compound	symmetry	system	observed	functional	remark	result
MoSTe	R3m	-1% uniaxial strain parallel to [1-100]	-	r2SCAN+D3(BJ)	-	unit-cell parameter a 3.327 Å; lattice parameter c 19.56 Å; crystal density 6.749 g/cm^3; average nearest-neighbor distance ⟨dNN⟩ 2.510 Å; shortest Te–neighbor distance in the first coordination shell 2.701 Å; maximum first-shell Te–neighbour separation r_max 2.709 Å
LiMn2Se4	Fd-3m	-	-	PBE	-	ΔEf -0.62 eV/atom
LiTaO3	R-3c	-	-	SevenNet-0 (machine-learned potential)	without LO-TO splitting	highest Γ-point phonon frequency 870 cm-1
GaBNAs	P3m1	-	-	LDA	-	D(E) averaged from about 0.2 eV below to about 0.2 eV above EF 0.217 states/eV per atom; mean carrier speed at the Fermi energy 10.27 10⁵ m/s
CrFeO3	R32	+0.75% biaxial strain in the (11-20) plane	-	PET-OMat-S (machine-learned potential)	-	strain energy per atom 1.165 meV per atom; direction-averaged in-plane stress σip (positive for tension) 2.369 GPa
Mn2SnS4	Cmmm	-	-	PBEsol	-	maximum first-shell S–neighbour separation r_max 2.553 Å
Cu	Fm-3m	-	-	LDA (VWN)	-	D(E) averaged from about 0.2 eV below to about 0.2 eV above EF 0.306 states/eV per atom; mean carrier speed at the Fermi energy 10.84 10⁵ m/s
PtNi3Ge2Si2	Pm	+3% uniaxial strain along [001]	-	LDA	-	D(E) averaged from about 0.2 eV below to about 0.2 eV above EF 0.327 states/eV per atom; strain energy per atom 4.824 meV per atom; uniaxial stress (tension positive) 3.999 GPa
Ni3Si	Pm-3m	on the lattice of Ni3Ge	-	r2SCAN	-	magnetic moment per atom 0.01 μB per atom
LaLuO3	P3m1	+0.8% uniaxial strain along [0001]	-	AM05	-	strain energy per atom 0.290 meV per atom; uniaxial stress (tension positive) 0.876 GPa
In3Al3P2Sb4	P3m1	-	-	r2SCAN	-	crystal density 4.641 g/cm^3; average nearest-neighbor distance ⟨dNN⟩ 2.574 Å; unit-cell parameter a 4.351 Å; lattice parameter c 21.27 Å; P-site bond length averaged over the 4 nearest neighbours 2.563 Å
SrPbTi2O6	P4/mmm	P4/mmm atomic arrangement with 67% mixed pairs	-	WC	doubtful: it includes the strain energy of another functional's geometry	ΔE vs. I-42m order 0.150 meV per atom
YScInN3	P3m1	-	-	B3LYP	-	theoretical band gap Eg 2.68 eV
GaN	R-3m	-	GaN (P63mc): band gap = 3.45 eV (298 K, direct)	PBE0@PBE	-	theoretical smallest valence-to-conduction band gap at the same k-point 2.456 eV
Y2V2AlSb	Amm2	-	-	RPBE	not the ground state	magnetic moment per atom 0.64 μB per atom
L10 TiGa	P4/mmm	-	-	optB88-vdW	-	ΔEf -0.44 eV/atom
MoAs	I41md	-	-	r2SCAN	-	D(E) averaged from about 0.2 eV below to about 0.2 eV above EF 0.663 states/eV per atom; mean carrier speed at the Fermi energy 3.611 10⁵ m/s
Ag5AuSn2	Pmm2	on the lattice of Ag5CuSn2	-	revPBE	-	theoretical band gap Eg 0.00 eV
PtAg3	Pm-3m	-	-	PET-OMat-S (machine-learned potential)	-	isotropic shear modulus μ (Hill approximation) 35.87 GPa; modulus of elasticity (Hill average) 97.97 GPa; elastic stiffness c11 148.0 GPa; elastic stiffness c12 108.3 GPa; elastic stiffness c44 53.24 GPa; ν (Hill average) 0.366
ilmenite-type MgSiO3	-	-	-	PBE	-	E − E(Ibam) 79.06 meV per atom
zinc-blende ZnTe	-	-3% uniaxial strain parallel to [110]	unstrained ZnTe (cubic, F-43m): static permittivity = 10.4 (300 K)	PBE	doubtful	static relative permittivity 11.9
Ti2HfMoC4	P2/m	-	-	LAK	doubtful: it includes the strain energy of another functional's geometry	ΔEf -0.71 eV/atom
ordered Hf0.5Ti0.5C	P4/mmm	-	-	LDA	-	ΔEf -0.96 eV/atom
TlO4Cl	F-43m	-	-	r2SCAN	-	theoretical smallest valence-to-conduction band gap at the same k-point 5.256 eV
MnRh	Pm-3m	-	-	MACE-MPA-0 (machine-learned potential)	-	isotropic shear modulus μ (Hill approximation) 77.64 GPa; modulus of elasticity (Hill average) 205.3 GPa; elastic stiffness c11 258.4 GPa; elastic stiffness c12 158.9 GPa; elastic stiffness c44 104.7 GPa
Pd2AgCu	Fm-3m	-	-	r2SCAN	doubtful	D(E) averaged from about 0.2 eV below to about 0.2 eV above EF 0.398 states/eV per atom
Mo3ReS8	P-6m2	-	-	PBE+D3(BJ)	-	average volume per atom 17.1 Å3/atom
ordered Zr0.25Ti0.75O2	P3m1	-	-	LDA	doubtful: it includes the strain energy of another functional's geometry	ΔEf -3.23 eV/atom
Ba2FeNbO6	P4/mmm	relaxed from orthorhombic Amm2	-	r2SCAN	-	D(E) averaged from about 0.2 eV below to about 0.2 eV above EF 0.141 states/eV per atom; spin polarization near EF -52.18 %; max. atomic spin moment ms 3.801 μ_B; E − E(P4/mmm) 0.00 meV per atom
ordered Sn0.5Ge0.5Se0.5Te0.5	Amm2	under biaxial strain of -2.25% in the (001) plane	-	PBEsol	-	average volume per atom 25.1 Å3/atom
InBNSb	P3m1	-	-	PET-OMat-S (machine-learned potential)	-	isotropic shear modulus μ (Hill approximation) 40.30 GPa; modulus of elasticity (Hill average) 103.7 GPa; elastic stiffness c11 155.8 GPa; elastic stiffness c12 58.40 GPa; elastic stiffness c13 28.77 GPa; elastic stiffness c33 183.1 GPa
InGaO3	I4/mcm	-	InGaO3 (P63/mmc): volume = 11.42 Å³/atom (diffraction)	PBEsol	-	average volume per atom 10.8 Å3/atom